Crystal & Space group & System & Theory & Result & experiment \\
\hline
Cu2BaSe2 & I4/mmm, #139 & - & B3LYP & theoretical smallest direct gap 1.748 eV & Cu2BaSe2 (Pnma): band gap 1.8 eV (powder, 295 K, diffuse reflectance) \\
InB4NP4 & R3m, #160 & - & HSE06 hybrid DFT & theoretical smallest direct gap 1.631 eV; hole mass (harmonic mean over directions) 0.408 m_e & - \\
HfZnAg2Te4 & I-4, #82 & - & N12 & theoretical smallest direct gap 1.296 eV & - \\
BaZnTe2O7 & Ama2 & -3% biaxial strain in the (001) plane, other dimensions held & r2SCAN meta-GGA & theoretical smallest direct gap 2.566 eV & - \\
Zn5Ca3S7Se & P3m1, #156 & - & DFT (PBEsol) & theoretical smallest direct gap 1.378 eV & - \\
α-lithia & - & +1% uniaxial strain along [001] & PBEsol+D3(BJ) & theoretical smallest direct gap 5.470 eV & - \\
rhombohedral bismuth triselenide & R-3m, #166 & +2.4% uniaxial strain along [11-20] & sX-LDA & theoretical smallest direct gap 0.549 eV & unstrained Bi2Se3 (tetradymite, R-3m): band gap 0.27 eV (298 K) \\
MgCu2SiSe4 & Pmn21 & +2.4% uniaxial strain along [010], other dimensions held & r2SCAN meta-GGA & theoretical smallest direct gap 1.227 eV & - \\
Mg2Zn3S3Te2 & R3m & on the lattice of Cd2Zn3S3Te2 & HSE06 hybrid DFT & theoretical smallest direct gap 1.193 eV & - \\
AgSnGaF6 & P312 & -1% biaxial strain in the (11-20) plane & GLLB-SC & theoretical smallest direct gap 5.171 eV & - \\
ZrP2O6F2 & P-3m1, #164 & - & M06 & theoretical smallest direct gap 6.943 eV & - \\
AlIn2BN4 & I-4, #82 & +2% uniaxial strain along [110] & TASK & theoretical smallest direct gap 2.103 eV & - \\
zinc-blende magnesium selenide & F-43m, #216 & - & r2SCAN meta-GGA & theoretical smallest direct gap 3.334 eV & band gap 4.05 eV (zinc blende, 300 K) \\
NbGaSr2O6 & Fm-3m, #225 & - & DFT (PBEsol) & theoretical smallest direct gap 3.384 eV & NbGaSr2O6 (I4/m): band gap 3.8 eV (powder, diffuse reflectance) \\
ordered Sc0.5In0.5N & R-3m, #166 & at 2 GPa & HSE06 hybrid DFT & theoretical smallest direct gap 3.917 eV & - \\
Ga2B3P5 & Imm2 & - & HSE06 hybrid DFT & theoretical smallest direct gap 0.886 eV; hole mass (harmonic mean over directions) 0.344 m_e & - \\
In2CH2 & P-3m1, #164 & - & r2SCAN0 & theoretical smallest direct gap 2.730 eV & - \\
KGaGeS4 & I-4 & on the lattice of KGaSnS4 & DFT-LDA & theoretical smallest direct gap 2.693 eV & - \\
CaWS4 & I41/a & - & DFT-LDA & theoretical smallest direct gap 0.704 eV & - \\
strontium aluminum tantalate & I4/m, #87 & - & HSE06 hybrid DFT & theoretical smallest direct gap 5.270 eV; shear modulus (Hill average) 117.3 GPa; Young's modulus (Hill average) 291.2 GPa; elastic constant C11 351.8 GPa; elastic constant C12 89.12 GPa; elastic constant C13 121.3 GPa & - \\
Cd2MgS3 & P-3m1, #164 & - & RS-DDH & theoretical smallest direct gap 2.572 eV & - \\
ordered Ba0.5Sr0.5SO4 & R-3, #148 & at 15 GPa & HSE06 hybrid DFT & theoretical smallest direct gap 8.830 eV & - \\
Bi3AsSe6 & R3m & - & HSEsol & theoretical smallest direct gap 0.492 eV & - \\
Al6InP6As & R3m, #160 & - & r2SCAN meta-GGA & theoretical smallest direct gap 2.483 eV & - \\